Computed values

MgZnTe2 (R3m) by r2SCAN+rVV10 → net spin moment 0.00 μB per atom
orthorhombic MgYCsS₃ (Cmcm, No. 63) by r2SCAN+rVV10 → net spin moment 0.00 μB per atom
rhombohedral VCu₂Te₂ (101̄4) surface (R3̄m, No. 166) by r2SCAN+rVV10 → E_surf 0.85 J m-2
monoclinic AlZr₃Hf₂Si₂N (C2/c, No. 15) by phonons alone in r2SCAN, at 300 K → r2SCAN electron mean free path at 300 K 3.8 nm
tetragonal Tm₃S₄ (I4/mmm, No. 139) by r2SCAN+rVV10 → shear modulus of elasticity 56 GPa, elastic modulus 140 GPa
orthorhombic Os₅NiRe₄ (Amm2, No. 38) by r2SCAN, with independent particles → extinction coefficient κ of the film at a wavelength of 365 nm 3.91, 365 nm refractive index (RI) of the film 4.10
ZnBe4Te5 (I-4m2) by HSE06 hybrid DFT → ΔH_f -0.51 eV/atom
hexagonal PdNiSi (112̄1) surface (P6̄2m, No. 189), spin polarisation off by r2SCAN meta-GGA → E_surf 1.72 J m-2
tetragonal Al₂ZnCuDy (I4mm, No. 107) by DFT (PBEsol) (remark: 4f moments left out) → net spin moment 0.00 μB per atom
orthorhombic RuNi₂HoB₂ (Cmmm, No. 65) by DFT (PBEsol) → ΔH_f -0.59 eV/atom
Zn2PdO3 (P-4m2) by r2SCAN, quasi-harmonic to first order → α_V/3 at 300 K (r2SCAN) 4.0 ×10⁻⁶ K⁻¹, average linear thermal expansion coefficient from 300 to 1000 K calculated with r2SCAN 5.6 ×10⁻⁶ K⁻¹, average Grüneisen parameter at 300 K (r2SCAN) 0.68, isochoric temperature derivative of pressure at 300 K from r2SCAN 1.85 MPa/K
monoclinic ZrSe₂O₆ (P2₁/c, No. 14) by r2SCAN+rVV10 → K_0 49 GPa
rhombohedral NiMgO₂ (R3̄m, No. 166), temperature: 300 by r2SCAN+U+rVV10 → 4-phonon to total scattering rate ratio τ_4ph⁻¹/τ_tot⁻¹ for heat-carrying modes (phonon BTE, r2SCAN+U, 300 K) 5.6 %, MFP above which phonons contribute half of κ_L at 300 K from the Boltzmann transport equation with r²SCAN+U 41.9 nm
orthorhombic PdCa₃O₄ (Cmce, No. 64) by r2SCAN+rVV10 → net spin moment 0.00 μB per atom
Cd4In8Sn4AsP15 (Cm), temperature: 300 by r2SCAN+rVV10 → lattice thermal conductivity along the c axis at 300 K (BTE, r2SCAN) 20.55 W/m-K
cubic TiGe₃ (Pm3̄m, No. 221) by DFT (PBEsol) → volume 16.4 A^3/atom
cubic ordered In₀.₂₅Al₀.₇₅Sb (P4̄3m, No. 215) by phonons at Γ and the response to a field (r2SCAN+rVV10) → ε_s (AMSET input) 12.5, effective polar phonon energy 31 meV
tetragonal PdCuO₂ (P4₂/mmc, No. 131), temperature: 300 by Boltzmann equation in PET-OMat, on a structure that the potential relaxed and DFT didn't → coherence fraction κ_C/κ_L at 300 K (MLIP, BTE) 2.00 %, MLIP-BTE ratio of four-phonon to total scattering for heat-conducting modes at T = 300 K 10.0 %, phonon MFP at 50% of cumulative κ_L at 300 K from the Boltzmann transport equation with an MLIP 106.6 nm, lattice thermal conductivity along the a axis at 300 K from the Boltzmann transport equation with a machine learning interatomic potential 28.87 W/m-K, bb component of the lattice thermal conductivity tensor at 300 K (BTE with MLIP force constants) 28.87 W/m-K, c-axis lattice thermal conductivity at 300 K from the Boltzmann transport equation with a machine-learned potential 34.73 W/m-K
hexagonal SnTe (P6₃/mmc, No. 194) by r2SCAN+rVV10 → volume 32.1 A^3/atom; vs experiment: SnTe (Fm-3m): volume 31.45 Å³/atom (diffraction)
Sr2InIrO6 (C2/m) by r2SCAN meta-GGA → net spin moment 0.00 μB per atom
tetragonal MnCs₃H₅ (I4/mcm, No. 140) by r2SCAN meta-GGA → maximum local magnetic moment 3.44 Bohr magnetons, saturation magnetization 0.00 T, magnetic energy difference ΔE = E_other − E_FM (lowest-energy other order) -7 meV per magnetic atom
delafossite CuCoO2 (R-3m) by r2SCAN+U → volume 9.8 A^3/atom; vs experiment: volume 10.05 Å³/atom (diffraction)
AgCuSiTe3 (Cc), temperature: 300, bands: hse06, carriers: holes, doping: 19 by AMSET without the carriers' screening of phonons (r2SCAN's bands fitted to HSE06's, with spin-orbit coupling) → hole mobility at 300 K (AMSET) 545 cm²/(V s), AMSET-calculated p-type mobility at 300 K along the axis with the second-highest mobility 282 cm²/(V s), relative contribution of polar optical phonons to hole scattering in the pure crystal at 300 K 92 %, inverse hole lifetime due to polar phonons in the impurity-free crystal at 300 K 11.1 per ps, AMSET-calculated mobility at 300 K for a hole concentration of 10¹⁹ cm⁻³ 204 cm²/(V s), p-type conductivity at p = 10¹⁹ cm⁻³ and 300 K (AMSET) 327 S/cm
monoclinic Mg₂Eu₃Sr₃Si₄O₁₆ (P2/c, No. 13) by r2SCAN meta-GGA → elastic modulus 160 GPa